Calculated properties

We ran MACE-MPA-0 (machine-learned potential) on Cu4 Ge1 O8 Si1 in P3m1, trigonal and found that its formation energy is -1.2 eV per atom.
When intermetallic Ba2GdTl10In in Immm, orthorhombic is calculated with PBE+U, the volume is 32 Å³ per atom.
We ran PET-OMat-S+D3(BJ) (machine-learned potential) on chalcopyrite CuInSe2 ((001)-plane biaxial strain: +1.5%) and found that its energy relative to the unstrained cell is 1.707 meV/atom and its mean in-plane stress, positive in tension is 0.736 GPa.
When intermetallic W3Nb2 in I4/mmm, tetragonal is calculated with PET-OMAD-S (machine-learned potential), the volume is 16 Å³ per atom.
We ran PET-OMat-S (machine-learned potential) on intermetallic Ti2TaNbRu4 in P4/mmm, tetragonal and found that its formation energy is -0.5 eV per atom.
We ran DFT (PBEsol) on intermetallic Ag4CuNiSn2 in Pm, monoclinic and found that its shortest distance from Sn to its first shell of neighbours is 2.734 Å and its longest distance from Sn to its first shell of neighbours is 3.026 Å.
When intermetallic AgAl3 in P4/mmm, tetragonal ((001) plane strained biaxially by -3%, remaining dimensions unchanged) is calculated with EAM (force field), the energy relative to the unstrained cell is 21.40 meV/atom and the mean in-plane stress, positive in tension is -7.346 GPa.
When collapsed tetragonal LaFe2As2 is calculated with AM05, the density of states within about 0.2 eV of the Fermi level is 0.712 states/eV per atom.
We ran DFT (PBEsol) on titanium molybdenum selenide (TiMoSe4) in Imma, orthorhombic and found that its volume is 20 Å³ per atom.
When ScAlN2 in P4/mmm (+1.6% biaxial strain in the (110) plane) is calculated with DFT-LDA, the hole mass (harmonic mean over directions) is 0.253 m_e, the energy relative to the unstrained cell is 7.179 meV/atom and the mean in-plane stress, positive in tension is 7.160 GPa.
When ordered Ge0.25Si0.75O2 in C2/m, monoclinic ((100)-plane biaxial strain: -1.5%) is calculated with DFT (PBE), the hole mass (harmonic mean over directions) is 1.354 m_e and the mean in-plane stress, positive in tension is -7.829 GPa.
We ran DFT (r2SCAN) on potassium gold sulfide (KAu3S2) in C2/m, monoclinic and found that its mean electron effective mass is 0.38 electron masses.
We ran DFT-LDA on Ru2NiCu in R-3m and found that its density of states within about 0.2 eV of the Fermi level is 1.283 states/eV per atom and its mean Fermi velocity is 3.151 10⁵ m/s.
When IrCo2Ni in R-3m (on the lattice of FeCo2Ni) is calculated with DFT (PBE) (remark: doubtful), the density of states within about 0.2 eV of the Fermi level is 1.405 states/eV per atom.
When TiBiFe2O6 in R3 (-1% biaxial strain in the (0001) plane) is calculated with DFT (PBEsol), the lattice constant a is 5.217 Å, the lattice constant c is 14.24 Å, the density is 6.894 g/cm³, the mean distance to the nearest neighbour is 1.977 Å, the shortest distance from Bi to its first shell of neighbours is 2.267 Å and the longest distance from Bi to its first shell of neighbours is 2.457 Å.
When NaCl-type HgTe is calculated with DFT (PBEsol), the density of states within about 0.2 eV of the Fermi level is 0.564 states/eV per atom and the mean Fermi velocity is 8.565 10⁵ m/s.
We ran DFT (PBEsol) on Au1 N3 Si2 in Cmc2_1, orthorhombic ((100)-plane biaxial strain: -1.2%) (remark: doubtful) and found that its hole mass (harmonic mean over directions) is 1.869 m_e.
When anatase TiO2 in I41/amd (-1% biaxial strain in the (001) plane) is calculated with PBEsol+D3(BJ), the energy relative to the unstrained cell is 2.057 meV/atom and the mean in-plane stress, positive in tension is -2.904 GPa.
We ran DFT (PBEsol) on Li4InH4 in I4/m and found that its volume is 10 Å³ per atom.
When titanium iridium oxide (TiIrO4) in Cmmm, orthorhombic is calculated with DFT-LDA, the volume is 10 Å³ per atom.
We ran mBJ on delafossite AgTaN2 in R-3m (+2% biaxial strain in the (0001) plane) and found that its hole mass (harmonic mean over directions) is 0.454 m_e.
When C8 Pb1 Si7 in P3m1, trigonal (under 5 GPa pressure) is calculated with DFT (r2SCAN) (remark: without LO-TO splitting), the highest zone-center phonon frequency is 980 cm⁻¹.
When As1 O8 Sb1 Ta2 in P1, triclinic is calculated with DFT (r2SCAN), the hole mass (harmonic mean over directions) is 1.217 m_e.
When ordered MgS0.5Se0.5 in P3m1, trigonal is calculated with DFT (PBEsol), the bulk modulus is 53 GPa.
When ordered PtGe0.5Si0.5 in Pmc2_1, orthorhombic (ε_[001] = +2.4%, uniaxial) is calculated with DFT (PBEsol), the lattice constant a is 3.625 Å, the lattice constant b is 5.966 Å, the lattice constant c is 5.795 Å, the density is 13.01 g/cm³, the mean distance to the nearest neighbour is 2.441 Å and the shortest distance from Ge to its first shell of neighbours is 2.497 Å.
When ordered LiCl0.5Br0.5 in Amm2, orthorhombic is calculated with HSE06@PBE, the calculated smallest direct gap is 5.844 eV.
When LiMg2 in P-3m1 is calculated with DFT (PBEsol), the density of states within about 0.2 eV of the Fermi level is 0.439 states/eV per atom, the shear modulus (Hill average) is 14.91 GPa, the Young's modulus (Hill average) is 38.05 GPa, the elastic constant C11 is 51.96 GPa, the elastic constant C12 is 28.92 GPa and the elastic constant C13 is 7.92 GPa.
When Al4 As7 In4 Sb1 in Pm, monoclinic ((001)-plane biaxial strain: -1%) is calculated with HSE06@PBE, the calculated band gap is 0.9 eV.
We ran DFT (PBEsol) on SnGe in P63/mmc (remark: doubtful: it relaxed to a cell whose proportions differ from the given one's by over 8%) and found that its volume is 23 Å³ per atom.
We ran non-SCC DFTB (tight binding) on rock-salt SiC in Fm-3m and found that its energy relative to the R3m structure is 896.5 meV/atom.
We ran DFT (r2SCAN) on intermetallic Nb2TaRu3 in P4/mmm, tetragonal and found that its density of states within about 0.2 eV of the Fermi level is 0.989 states/eV per atom.
When tetragonal BiOBr is calculated with PET-OMat-S+D3(BJ) (machine-learned potential), the volume is 21 Å³ per atom. In the lab, it shows a volume of 20.64 Å³/atom (diffraction).